Simulation summary

Ag2ClF (P4/mmm) was studied in LDA (remark: doubtful), where its elastic constant C11 equals 86.77 GPa, its elastic constant C12 equals 86.90 GPa, its elastic constant C13 equals 52.09 GPa, its elastic constant C33 equals 148.1 GPa and its elastic constant C44 equals -1.73 GPa.
Within HSE06@PBE, ordered Cd0.75Zn0.25Se (P3m1) ((0001)-plane biaxial strain: -2.25%) is found to have a computed smallest direct gap of 1.436 eV.
ordered Ta0.25Nb0.75Se2 (P2/m) ((100)-plane biaxial strain: +1.5%) was studied in r2SCAN, where its longest distance from Nb to its first shell of neighbours equals 2.690 Å and its strain normal to the (100) plane equals -1.381 %.
Sc2GaY2N5 (I4/mmm) (-0.5% uniaxial strain along [100]) was studied in PBEsol (remark: doubtful: the gap is so narrow that the bands may be crossed or inverted), where its computed smallest direct gap equals 0.127 eV.
SnSiC2 (P-4m2) (-1% biaxial strain in the (100) plane) was studied in HSE06@PBE, where its computed smallest direct gap equals 2.817 eV.
A15 SnNb3 was studied in PBE, where its formation energy equals -0.17 eV/atom. When NbSn0.3333 (alloy, Pm-3n) is measured, the formation enthalpy is -21.59 kJ/mol (298 K, Knudsen effusion mass spectrometry at high temperature).
WSiC2 (P63mc) (-3.6% (10-10) biaxial strain, out-of-plane dimension fixed) was studied in PBEsol, where its density of states within about 0.2 eV of the Fermi level equals 0.438 states/eV per atom.
ZrHfO4 (P-4m2) (+1% biaxial strain in the (001) plane) was studied in RPBE, where its volume equals 11.9 Å³/atom.
Within PBEsol, NiFeB (Ima2) ((001)-plane biaxial strain: +3.6%) is found to have a density of states within about 0.2 eV of the Fermi level of 0.758 states/eV per atom, a spin polarisation near the Fermi level of -34.23 %, a largest spin moment on one atom of 1.927 μB and a mean in-plane stress, positive in tension of 12.64 GPa.
Within SevenNet-l3i5 (machine-learned potential), Al2Nb3Ti3C4 (P-3m1) is found to have a formation energy of -0.70 eV/atom.
Within r2SCAN, Cd2STe (P4/mmm) is found to have a density of 6.543 g/cm³, a mean distance to the nearest neighbour of 2.890 Å, a lattice constant a of 4.109 Å, a lattice constant c of 5.779 Å and a mean distance from the Cd site to its 6 nearest neighbours of 2.900 Å.
Sn2SSe (R-3m) was studied in PBE, where its density equals 5.482 g/cm³, its mean distance to the nearest neighbour equals 2.958 Å, its lattice constant a equals 4.212 Å, its lattice constant c equals 20.61 Å and its mean distance from the Sn site to its 6 nearest neighbours equals 2.978 Å.
Al2YLaO6 (R32) ([0001] axis strained uniaxially by -2%) was studied in LDA, where its computed band gap equals 4.40 eV.
MnCoNi (P3m1) (+1.5% biaxial strain in the (0001) plane) was studied in MACE-MPA-0 (machine-learned potential), where its energy relative to the unstrained cell equals 4.505 meV/atom and its mean in-plane stress, positive in tension equals 4.087 GPa.
Within r2SCAN, CaBe2As2 (P-3m1) (-2% uniaxial strain along [0001]) is found to have a lattice constant a of 3.893 Å, a lattice constant c of 6.663 Å, a density of 3.948 g/cm³, a mean distance to the nearest neighbour of 2.426 Å, a shortest distance from Ca to its first shell of neighbours of 2.918 Å and a longest distance from Ca to its first shell of neighbours of 2.918 Å. Experimentally, unstrained CaBe2As2 (P-3m1) has a = 3.876 Å (Guinier powder X-ray diffraction).
ordered GaSe0.5S0.5 (P-6m2) (P-6m2 ordering, 33% unlike pairs) was studied in PBE0@PBE, where its computed band gap equals 2.43 eV.
Zn2SrSb2 (P-3m1) was studied in r2SCAN, where its lattice constant a equals 4.510 Å, its lattice constant c equals 7.738 Å, its density equals 5.626 g/cm³, its mean distance to the nearest neighbour equals 2.835 Å, its shortest distance from Zn to its first shell of neighbours equals 2.708 Å and its longest distance from Zn to its first shell of neighbours equals 2.791 Å. In the lab, Zn2SrSb2 (P-3m1) shows a = 4.5, c = 7.716 Å (diffraction).
InGa3O6 (Cm) (+2.4% uniaxial strain along [001]) was studied in PET-OMat-S (machine-learned potential), where its energy relative to the unstrained cell equals 4.266 meV/atom and its uniaxial stress, positive in tension equals 4.738 GPa.
Within PBE, ordered CuAl0.5Ga0.5S2 (I-4) ((001)-plane biaxial strain: -3%) is found to have a lowest optical phonon at the zone centre (negative if imaginary) of 81.08 cm⁻¹.
Au7Fe (I4/mmm) ([110] axis strained uniaxially by -1%) was studied in PET-OMat-S (machine-learned potential), where its volume equals 17.4 Å³/atom.
Within RPBE, a sheet of Mo2SSe3 (+1% uniaxial strain along a shortest lattice vector) is found to have an energy relative to the unstrained cell of 0.895 meV/atom and a uniaxial stress, positive in tension of 0.985 N/m.
Pb2Zn2Ru3Fe (I4mm) was studied in MACE-MPA-0 (machine-learned potential) (remark: without LO-TO splitting), where its highest zone-center phonon equals 190 cm-1.
simple cubic As was studied in PBE, where its density of states within about 0.2 eV of the Fermi level equals 0.420 states/eV per atom and its mean Fermi velocity equals 16.30 10⁵ m/s.
Within HSE06@PBE, HgZn2Te3 (I-4m2) is found to have a computed smallest direct gap of 1.266 eV.